Simulation summary

Q: What does HSE06 give for rhombohedral VMo2CrO6 in R3 (at 6 GPa)?
A: The mean atomic volume is 9.4 A^3/atom.

Q: What does PBEsol give for tetragonal GaMoO4F in P4/nmm (at 12 GPa)?
A: The mean atomic volume is 11.9 A^3/atom.

Q: What does PET-MAD-S 1.6 (machine-learned potential) give for monoclinic CaLaMg4As4 in C2/m?
A: The mean atomic volume is 23.9 A^3/atom.

Q: What does PBEsol give for tetragonal Sr2RhGaN in P4/mmm?
A: The mean atomic volume is 21.5 A^3/atom.

Q: What does TM give for tetragonal In3BN2P2 in P-4m2 (+1.5% biaxial strain in the (001) plane)?
A: The mean atomic volume is 16.9 A^3/atom.

Task: estimate the LDA result for cubic Al5AgS8 in F-43m.
Answer: mean atomic volume 17.8 A^3/atom

Task: estimate the r2SCAN result for orthorhombic GaAl2P3 in Imm2.
Answer: mean atomic volume 20.4 A^3/atom

Task: estimate the MACE-MPA-0 (machine-learned potential) result for monoclinic Ca2Sn3O8 in C2/m.
Answer: mean atomic volume 14.4 A^3/atom

Q: What does PBEsol give for In2TaAsO8 in Cmmm?
A: The mean atomic volume is 11.7 A^3/atom.

Task: estimate the PBEsol result for tetragonal CaRh2TlGe in I4mm (at 5 GPa).
Answer: mean atomic volume 18.8 A^3/atom

Task: estimate the PBEsol result for tetragonal RuAgZn2 in P4/mmm.
Answer: mean atomic volume 13.9 A^3/atom

Task: estimate the LAK result for tetragonal ordered Zr0.5Ti0.5PtSi in P-4m2 (-1.5% biaxial strain in the (001) plane).
Answer: mean atomic volume 18.0 A^3/atom

Task: estimate the PBEsol0+SOC result for tetragonal ordered HgS0.25Se0.25Te0.5 in I-42m.
Answer: mean atomic volume 29.8 A^3/atom

Task: estimate the SevenNet-l3i5 (machine-learned potential) result for hexagonal Pt2Zn4AlSi in P-6m2.
Answer: mean atomic volume 15.7 A^3/atom

Q: What does PBEsol give for orthorhombic TaRh2B4 in Immm (+0.75% uniaxial strain along [001])?
A: The mean atomic volume is 9.4 A^3/atom.

Task: estimate the HSE06 result for Ti2AlN MAX phase (-0.5% biaxial strain in the (0001) plane).
Answer: mean atomic volume 12.8 A^3/atom

Q: What does r2SCAN give for monoclinic Hg3In3As2PSe3 in Cm?
A: The mean atomic volume is 28.5 A^3/atom.

Task: estimate the optB88-vdW result for trigonal Hf2TaSe3Te3 in P3m1 (-4.5% biaxial strain in the (0001) plane).
Answer: mean atomic volume 25.7 A^3/atom

Task: estimate the SCAN+rVV10 result for tetragonal MoRu2Si in P4/mmm.
Answer: mean atomic volume 13.3 A^3/atom

Q: What does r2SCAN give for hexagonal ScAu4Sn in P6/mmm?
A: The mean atomic volume is 19.4 A^3/atom.

Task: estimate the r2SCAN+rVV10 result for rhombohedral SnPS3 in R-3 (-2% uniaxial strain along [11-20]).
Answer: mean atomic volume 24.1 A^3/atom
As measured, unstrained SnPS3 (P21/c) has a volume of 22.66 Å³/atom (diffraction).

Q: What does BEEF-vdW give for rhombohedral WSSe in R3m (+0.5% biaxial strain in the (0001) plane)?
A: The mean atomic volume is 21.1 A^3/atom.

Q: What does PBEsol give for monoclinic lithium hydrogen selenide (LiHSe) in Cc (+1.6% uniaxial strain along [001])?
A: The mean atomic volume is 17.6 A^3/atom.

Q: What does PET-OMAD-S (machine-learned potential) give for Cs2Ba2AsSb in P4mm (at 2 GPa)?
A: The mean atomic volume is 41.9 A^3/atom.

Task: estimate the PET-MAD-S 1.6+D3(BJ) (machine-learned potential) result for rhombohedral CaMgBiI in R-3m.
Answer: mean atomic volume 33.9 A^3/atom

Q: What does r2SCAN give for orthorhombic ordered Zr0.5Hf0.5N in Pmmn?
A: The mean atomic volume is 11.8 A^3/atom.

Q: What does SOGGA give for Nb3Mo in C2/m?
A: The mean atomic volume is 16.8 A^3/atom.

Q: What does r2SCAN give for tetragonal Zr4Ta4HgAu3 in I4mm?
A: The mean atomic volume is 19.4 A^3/atom.

Task: estimate the LDA result for Heusler MgPd2Sb.
Answer: mean atomic volume 16.4 A^3/atom

Task: estimate the r2SCAN+SOC result for cubic CuAl7 in Fm-3m.
Answer: mean atomic volume 15.3 A^3/atom

Task: estimate the PBEsol result for orthorhombic Rb2TeS2 in Cmc21.
Answer: mean atomic volume 30.7 A^3/atom

Q: What does PBEsol give for triclinic ordered CsNbTe0.5S0.5Se2 in P1?
A: The mean atomic volume is 32.5 A^3/atom.